First-principles data

Compound & Space group & System & Theory & Remark & Result & lab value \\
\hline
1T-palladium ditelluride & - & -1% biaxial strain in the (0001) plane & PET-OMAD-S (machine-learned potential) & - & lowest optical phonon at the zone centre (negative if imaginary) 72.84 cm⁻¹ & - \\
ordered GaP0.875Sb0.125 & Cm & - & PBE & - & mean electron effective mass 0.09 m_e & - \\
LaYNb2O8 & C2 & - & MACE-MPA-0 (machine-learned potential) & - & shear modulus (Hill average) 47.63 GPa; Young's modulus (Hill average) 126.2 GPa; Poisson's ratio (Hill average) 0.325; longitudinal speed of sound in a polycrystal 5.774 km/s; transverse speed of sound in a polycrystal 2.938 km/s; elastic Debye temperature 410.8 K & - \\
Li2AuGa & F-43m & - & optB88-vdW & - & volume 15.2 Å³/atom & volume 14.81 Å³/atom (diffraction) \\
ScAl3O6 & R32 & R32 order with 38% unlike pairs & rigid-ion Morse (force field) & - & energy relative to the R3 order -2.833 meV/atom & - \\
MgZnO2 & R3m & +1.2% biaxial strain in the (0001) plane & PBEsol+D3(BJ) & - & mean electron effective mass 0.24 m_e & - \\
Na3TaNb2O9 & Cmmm & - & SevenNet-0 (machine-learned potential) & - & volume 12.8 Å³/atom & - \\
half-Heusler YNiBi & F-43m & +3% biaxial strain in the (001) plane & revPBE & - & energy relative to the unstrained cell 21.87 meV/atom; mean in-plane stress, positive in tension 4.811 GPa & - \\
2H-tungsten diselenide & - & - & LAK & - & calculated smallest direct gap 1.756 eV & smallest direct gap 1.69 eV (as the energy of the A exciton, extrapolated to 0 K, by reflectance contrast spectroscopy, on a flake 20 nm thick) \\
Heusler VFe2Al & - & -4.5% uniaxial strain along [001] & PBEsol & - & volume 10.9 Å³/atom & - \\
HfScW2Mo2 & Imm2 & - & LDA & doubtful: it includes the strain energy of another functional's geometry & formation energy -0.07 eV/atom & - \\
AgInBr2 & P-3m1 & +4.5% biaxial strain in the (0001) plane & optB88-vdW & - & volume 30.1 Å³/atom & - \\
BaSrHfTiO6 & P4/nmm & - & PBEsol & doubtful & mean electron effective mass 0.65 m_e & - \\
ordered In0.25Al0.75N & Cm & +3% uniaxial strain along [010], other dimensions held & HSE06@PBE & - & calculated band gap 3.41 eV & - \\
HfTi2GeO8 & Pmmm & - & PBEsol & - & formation energy -2.80 eV/atom & - \\
ordered Sn0.5Ge0.5 & P6_3mc & -0.8% uniaxial strain along [11-20] & LDA & - & energy relative to the unstrained cell 0.559 meV/atom; uniaxial stress, positive in tension -0.818 GPa & - \\
R8 silicon & R-3 & - & r2SCAN & - & energy relative to the diamond structure 195.3 meV/atom & - \\
HfVN2 & P-6m2 & - & SevenNet-l3i5 (machine-learned potential) & without LO-TO splitting & highest zone-center phonon frequency 802 cm-1 & - \\
Pb2LaTaO6 & Pmm2 & - & PBE & - & mean electron effective mass 0.41 m_e & - \\
Hf2SnGeO8 & Cmmm & - & LDA & - & mean electron effective mass 0.34 m_e & - \\
PbGeC2 & P-4m2 & +2% uniaxial strain along [110], other dimensions held & PBEsol & - & calculated band gap 0.28 eV & - \\
hcp Hf & P63/mmc & - & optB88-vdW & - & volume 22.4 Å³/atom & volume 22.35 Å³/atom (diffraction) \\
ordered Ge0.9375Si0.0625 & Pm & - & MACE-MPA-0 (machine-learned potential) & - & volume 23.3 Å³/atom & - \\
r-BN & R3m & - & r2SCAN+rVV10 & - & shear modulus (Hill average) 102.0 GPa; Young's modulus (Hill average) 248.2 GPa; elastic constant C11 933.8 GPa; elastic constant C12 203.1 GPa; elastic constant C13 -0.77 GPa & BN (cubic, F-43m): shear modulus 405 GPa (polycrystal, 298 K, binderless sintered, grain size 2-12 um); BN (hexagonal, P63/mmc): Young's modulus 84 GPa (ceramic) \\